Formula; Space group; Case; lab value; Method; Remark; Result
Ag3TeSe4; Pm-3m; C2/m order with 50% unlike pairs; -; PBEsol; -; calculated E_g 0.00 eV
C3H20N4O10; Fmm2; at 1 GPa; -; DD-RSH-CAM; -; calculated E_g 9.98 eV
SnSi5; C222; -; -; r2SCAN; -; enthalpy of formation 0.09 eV per atom
Ba2HfGeO6; P4/mmm; -; -; MS1; doubtful; conduction-band effective mass 0.35 m₀
FeCoNi3; Cmcm; -; -; r2SCAN; -; net magnetic moment μ 1.35 μ_B/atom
Hf3AuN; Pm-3m; -2% biaxial strain in the (110) plane; -; PET-OMat-S (machine-learned potential); -; average volume per atom 16.7 A^3/atom
Sr2LuRuO6; P4/mmm; -; -; r2SCAN; "not the ground state; doubtful"; degree of spin polarisation around E_F 7.36 %
C20H20F6O4PS12; P-1; at 6 GPa; C20H20F6O4PS12 (P-1) at ambient pressure: volume 12.20 Å³/atom (293 K, diffraction); r²SCAN+D3(BJ); -; average volume per atom 9.5 A^3/atom